Calculated properties

At the PBE0 level, ZnBi2B2O7 in No. 32 (r2SCAN-optimized structure) shows a calculated E_gap of 4.43 eV. Experiment gives ZnBi2B2O7 (phase not stated) a band gap of 3.03 eV.
At the RPBE level, cubic HgTe in No. 216 (remark: without LO-TO splitting) shows an ω_max(Γ) of 86 cm^-1. Measurements on HgTe (zinc blende, F-43m) find a highest zone-centre phonon of 116 cm⁻¹ (film, 1.5 K, resonant Raman scattering).
At the B3LYP level, Al2Be3Si6O18 beryl shows a cell parameter a of 9.256 Å and a unit cell dimension c of 9.221 Å. When it is measured, a = 9.23, c = 9.19 Å (beryl).
According to rev-vdW-DF2, scheelite-type ZrGeO4 has a K0 of 214 GPa. Experiment gives it a bulk modulus of 238 GPa (high-pressure angle-dispersive powder X-ray diffraction).
According to RPA, L12 Rh3Ta in No. 221 (r2SCAN-optimized structure) has a crystal cohesive energy of 6.87 eV per atom.
According to revPBE+D3, wolframite-type MgWO4 in P2/c has an electronic contribution to the dielectric constant of 4.33.
At the BLYP level, CuFeSe2 in P-42m shows a formation energy per atom of -0.34 eV per atom.
At the r2SCAN with independent particles and G0W0's gap, where absorption reaches 1 per μm level, Bi2O2Se in No. 139 (r2SCAN-optimized structure) (remark: by direct transitions alone, 0.95 eV above the indirect gap) shows a calculated optical gap of 2.14 eV.
According to PBE+D3, wurtzite MgTe has a calculated E_gap of 2.57 eV. When it is measured, the band gap is 3.49 eV (β, wurtzite, direct).
According to DFT-HSE06, cubic Lu2O3 has a cell parameter a of 10.392 Å. Measurements on Lu2O3 (Ia-3) find a = 10.39 Å (D5_3 (bixbyite type), diffraction).
At the DFT-PBEsol level, Bi2Mg2Ca in No. 164 shows a formation energy per atom of -0.57 eV per atom.
At the DFT-PBEsol level, Mo5Ge3 in P63/mcm shows a formation energy per atom of -0.07 eV per atom.